Computed values

crystal  symmetry  case  functional  remark  result  measured
FeCo₄Ni₃  P3m1  +5.4% shear strain between [11-20] and [1-100]  DFT (PBEsol)  -  DOS near EF (about ±0.2 eV) 1.055 states/eV per atom; spin polarization near the Fermi level -66.69 %; maximum local spin moment 2.383 Bohr magnetons; E_strained − E_unstrained 5.627 meV per atom; shear stress τ 2.792 GPa  -
InGaAl₂O₆  R3  -2.4% biaxial strain in the (0001) plane  DFT (PBEsol)  -  theoretical direct gap Eg,dir 3.273 eV  -
SnPbGe₂  Pmn2₁  -1% biaxial strain in the (001) plane  DFT (PBEsol)  -  mean atomic volume 30 Å3/atom  -
WTaS₂Se₂  Pm  -  DFT (PBEsol)  -  DOS near EF (about ±0.4 eV) 0.411 states/eV per atom  -
MgSn₂SSe₂  P3̄m1  -  DFT-LDA  -  mean atomic volume 23 Å3/atom  -
cubic perovskite lead metastannate  -  -  optB88-vdW  -  isotropic shear modulus μ (Hill approximation) 80.75 GPa; Young's modulus (Voigt–Reuss–Hill average) 201.6 GPa; elastic stiffness coefficient c11 239.1 GPa; elastic stiffness coefficient c12 80.77 GPa; elastic stiffness coefficient c44 81.83 GPa  -
Sc₂Ru₃Ni₃C₂  P4̄m2  -1% biaxial strain in the (001) plane  DFT (PBE)  -  mean atomic volume 12 Å3/atom  -
ZrSiC₂  R3m  -  DFT (PBE)  -  theoretical bandgap 1.0 eV  -
Zn₂SeTe  P4̄m2  -  Stillinger-Weber (force field)  -  bulk modulus K 75 GPa  -
B₂NP  P3m1  -0.5% uniaxial strain along [1-100]  B3PW91  -  theoretical bandgap 1.5 eV  -
zinc-blende cadmium oxide  -  -  DFT (PBE)  -  isotropic shear modulus μ (Hill approximation) 18.10 GPa; Young's modulus (Voigt–Reuss–Hill average) 51.03 GPa; elastic stiffness coefficient c11 104.3 GPa; elastic stiffness coefficient c12 88.56 GPa; elastic stiffness coefficient c44 31.25 GPa  -
SnGe₆Si  R3m  +1% biaxial strain in the (11-20) plane  GFN1-xTB (tight binding)  -  DOS near EF (about ±0.2 eV) 0.050 states/eV per atom; E_strained − E_unstrained 1.799 meV per atom; mean in-plane normal stress in the tension-positive convention 1.137 GPa  -
Hg₂ZnTe₃  Imm2  -2.25% uniaxial strain along [100]  MACE-MPA-0 (machine-learned potential)  -  E_strained − E_unstrained 2.401 meV per atom; tension-positive uniaxial stress -0.991 GPa  -
cinnabar-type mercury selenide  -  -  rev-vdW-DF2  -  lowest zone-center optical phonon frequency (negative if imaginary) 26.39 cm^-1  -
barium manganate(V) (Ba₃Mn₂O₈)  R3̄m  +0.5% uniaxial strain along [0001]  DFT (PBEsol)  -  lattice parameter a 5.649 angstrom; unit cell dimension c 21.35 angstrom; mass per unit volume 5.486 g cm⁻³; ⟨dNN⟩ 1.908 angstrom; distance from manganese to the closest atom in its first coordination shell 1.676 angstrom; first-shell Mn bond distance (max.) 1.698 angstrom  unstrained Ba3Mn2O8 (R-3m): density = 5.25 g/cm³; unstrained Ba3Mn2O8 (rhombohedral (hexagonal setting), R-3m): a = 5.711, c = 21.444 Å (powder, 300 K, hexagonal setting, diffraction)
HfTi₂C₃  P3̄m1  -  DFT-LDA  -  DOS near EF (about ±0.2 eV) 0.152 states/eV per atom  -
BiSbTe₃  -  two-dimensional structure, +3% biaxial strain in its plane  DFT (PBEsol)  -  ⟨dNN⟩ 3.048 angstrom; separation of the outermost nuclei along the surface normal 7.227 angstrom; distance from bismuth to the closest atom in its first coordination shell 3.073 angstrom; first-shell Bi bond distance (max.) 3.229 angstrom  -
dimanganese phosphide (Mn₂P)  P6̄2m  no spin  DFT (PBE)  -  DOS near EF (about ±0.2 eV) 1.120 states/eV per atom; energy referenced to the solution from a ferromagnetic initial guess 145.4 meV per Mn atom  -
CuVS2  P-3m1  -  MACE-MPA-0 (machine-learned potential)  not the ground state; without LO-TO splitting  highest-frequency Γ mode without LO–TO splitting 307 cm^-1  -
bcc Fe  Im-3m  at 6 GPa  DFT (PBE)  -  mean atomic volume 11 Å3/atom  Fe (Im-3m) at ambient pressure: volume = 11.78 Å³/atom (298 K, diffraction)
SnGe₃C₄  Pm  -  PET-OMAD-S (machine-learned potential)  -  mean atomic volume 13 Å3/atom  -
Mn2ZrWO8  Amm2  -  LDA+U  -  net magnetization 0.7 μB/atom  -
ZnGePAs  I212121  +2% uniaxial strain along [010], other dimensions held  HSE06@PBE  -  theoretical bandgap 1.1 eV  -
SiGeC₁₄  Imm2  +3% biaxial strain in the (001) plane  DFT (PBE)  -  theoretical direct gap Eg,dir 1.609 eV  -
Sr₄HgSnS₆  P3̄m1  -  PET-OMat-S (machine-learned potential)  without LO-TO splitting  highest-frequency Γ mode without LO–TO splitting 256 cm^-1  -
selenium (Se)  C2/m  at 1 GPa  PBE+D3(BJ)  -  mean atomic volume 22 Å3/atom  Se (P21/c) at ambient pressure: volume = 29.25 Å³/atom (150 K, diffraction)
SnGe₂SeTe₂  P3̄m1  -  PET-OMat-S (machine-learned potential)  -  lowest zone-center optical phonon frequency (negative if imaginary) -85.00 cm^-1  -
Ruddlesden-Popper Ba₂ZrO₄  I4/mmm  -  optB88-vdW  -  bulk modulus K 111 GPa  -
magnesium oxide (MgO)  -  -1.6% biaxial strain in the (001) plane  PET-MAD-S 1.6 (machine-learned potential)  -  E_strained − E_unstrained 5.540 meV per atom; mean in-plane normal stress in the tension-positive convention -6.195 GPa  -
In₃AlO₆  R3  -1.2% biaxial strain in the (0001) plane  MACE-MPA-0 (machine-learned potential)  -  E_strained − E_unstrained 3.799 meV per atom; mean in-plane normal stress in the tension-positive convention -4.316 GPa  -
Ba₂ZrPbO₆  P4/mmm  -  PBE0@PBE  -  theoretical direct gap Eg,dir 2.968 eV  -
KCuZrS₃  Cmcm  +2% biaxial strain in the (100) plane  DFT-LDA  doubtful  electron effective mass m* 0.56 m_e  -